DFT results

With rigid-ion Morse (force field), we obtain for cubic CaGeO3 perovskite (Pm-3m) a bulk modulus B0 of 215 GPa. Experiment gives CaGeO3 (perovskite) a bulk modulus of 198 GPa (adiabatic aggregate value).
With PBEsol, we obtain for Pb(Cd) in cadmium orthostannate (Pbam) (1 in 8) a substitutional energy of 0.4 eV.
With PBEsol, we obtain for In2HfO5 (Cmcm) a hole effective mass mh* harmonically averaged over directions of 1.484 m0, an arithmetic mean of the Voigt and Reuss shear moduli of 51.14 GPa, a VRH-averaged elastic modulus E of 138.5 GPa, a Hill-averaged Poisson ratio of 0.354 and a polycrystalline longitudinal elastic wave velocity vl of 5.644 km/s.
Calculations on Ta(Sc) in ScPt2Si2 (P4/nmm) (1 in 8) with r2SCAN+SOC (remark: doubtful: it includes the strain energy of another functional's geometry) yield a substitutional energy of 2.4 eV.
Calculations on the SrScAs (100) surface (P4/nmm) (14.9 Å film) with MS-B86bl yield a work function φ of 3.1 eV.
With HISS, we obtain for the (100) surface of Ti2NbAl5 (I4/mmm) (5.9 Å film) a calculated VBM–CBM gap of 0.0 eV.
With MACE-MPA-0 (machine-learned potential), we obtain for the WRu2 (001) surface (I4_1/amd) (11.7 Å film) a surface formation energy of 3.0 J/m^2.
With MACE-MPA-0 (machine-learned potential), we obtain for Zr4Co3NiBi4 (P-43m) a formation energy of -0.4 eV atom⁻¹.
With PBEsol, we obtain for HfZrVS6 (P312) (remark: doubtful: it includes the strain energy of another functional's geometry) a formation energy of -1.4 eV atom⁻¹.
With PBEsol, we obtain for Ca4PdAg (P4/mcc) a N(E) within ~0.4 eV of EF of 0.736 states/eV per atom.
Calculations on the Pt4CuGa (100) surface (C2/m) (11.0 Å film) with optPBE-vdW yield a N(E) within ~0.2 eV of EF of 0.708 states/eV per atom.
With HSE06, we obtain for S(As) (next to 3 Ga and 1 In) in ordered In0.25Ga0.75As0.75Sb0.25 (Pm) (1 in 12) a calculated E_gap (HOMO-LUMO) of 0.000 eV.
With LDA, we obtain for the (001) surface of CrGe2 (Pnma) (4.1 Å film) a N(E) within ~0.2 eV of EF of 0.609 states/eV per atom, an electron spin polarization in an energy window around EF of 29.41 % and a maximum site-projected spin moment of 3.329 Bohr magnetons.
Calculations on AgGaO2 (Pna21) with HSE06 yield a calculated width of the largest electronic gap close to EF of 1.863 eV and a calculated E_gap (HOMO-LUMO) of 1.863 eV. Experimentally, it has a band gap of 2.19 eV (powder).
With DD-RSH-CAM, we obtain for Sn(Pb) (site 3 of 4) in ordered PbS0.75Se0.125Te0.125 (P2/m) (1 in 16) a calculated width of the largest electronic gap close to EF of 0.300 eV and a calculated E_gap (HOMO-LUMO) of 0.300 eV.
With HSE06, we obtain for a neutral Se interstitial in PbCd5Se6 (R3) (24-atom cell) a maximum atomic displacement in the host lattice of 1.515 Å.
With HSE06, we obtain for Li(Na) in NaAlPb2O6 (R3) (1 in 4) (remark: doubtful: it includes the strain energy of another functional's geometry) a substitutional energy of -0.6 eV.
Calculations on a sheet of alpha-SnO (P4/nmm) (1 layer) with rev-vdW-DF2 yield a calculated VBM–CBM gap of 3.0 eV. In experiments on SnO (P4/nmm), the optical gap is 4.2 eV (nanostructure, 1 layer, electron energy-loss onset).
Calculations on neutral Se(Cd) (site 5 of 8) in ordered CdS0.25Se0.75 (Pm) (32-atom cell) with B3LYP yield a calculated width of the largest electronic gap close to EF of 1.670 eV and a calculated E_gap (HOMO-LUMO) of 1.670 eV.
With HSE06+D3(BJ), we obtain for Zr2TaSe2S3Te (Cm) an average volume per atom of 22 Å³ per atom.
With HSE06, we obtain for the CaIn2Bi2 (10-10) surface (P6_3/mmc) (8.0 Å film) a calculated VBM–CBM gap of 0.0 eV.
Calculations on a (010) thin film of V3W3Cr2 (about 8 Å thick ({110} on the underlying tetragonal axes), with Ta for the outermost V) with HSE06 yield a work function φ of 5.0 eV.
With HSE06, we obtain for Sn substituting for B in Be2BO3F (R-3c) (1 in 6) a lattice parameter along the a axis of 4.483 Å, a unit cell dimension c of 24.96 Å, a mean dopant-site bond length (CN = 3) of 1.947 Å and a change in average atomic volume of 2.075 %.
Calculations on BaPb2Sc4O9 (R-3m) with HSE06 yield an average volume per atom of 14 Å³ per atom.
With PBEsol, we obtain for neutral V(O) (site 2 of 4) in YScGe2O7 (C2) (33-atom cell) a calculated width of the largest electronic gap close to EF of 3.160 eV and a calculated E_gap (HOMO-LUMO) of 3.160 eV.
With r²SCAN, we obtain for Li2CdSiTe3Se (Cm) (remark: doubtful) a me* of 0.26 m0.
With r²SCAN, we obtain for the La3Pd6Zn2Al (10-10) surface (P-3m1) (4.9 Å film) a work function φ of 4.0 eV.
Calculations on LaPt2ZnSi (P4/nmm) with PBEsol yield a lowest Γ-point phonon frequency excluding acoustic modes (imaginary reported as negative) of 60.14 cm-1.
With HSEsol, we obtain for the Fe2PtNi (100) surface (I-4m2) (3.7 Å film) a N(E) within ~0.2 eV of EF of 0.390 states/eV per atom, an electron spin polarization in an energy window around EF of -42.43 % and a maximum site-projected spin moment of 3.410 Bohr magnetons.
Calculations on Na2Nb2Se3Te (Cm) with r²SCAN (remark: doubtful) yield a hole effective mass mh* harmonically averaged over directions of 0.737 m0.
With r²SCAN, we obtain for Au substituting for Sn in Cu3Sn (P63/mmc) (1 in 6) a lattice parameter along the a axis of 5.461 Å, a unit cell dimension c of 4.293 Å, a mean dopant-site bond length (CN = 12) of 2.699 Å and a change in average atomic volume of -1.291 %.
Calculations on neutral Nb(Ta) (8-fold site) in ordered Ta1.5Nb0.5Mo (P4/mmm) (24-atom cell, from the pure elements) with r2SCAN+SOC (remark: doubtful: it includes the strain energy of another functional's geometry) yield a formation energy of 0.1 eV.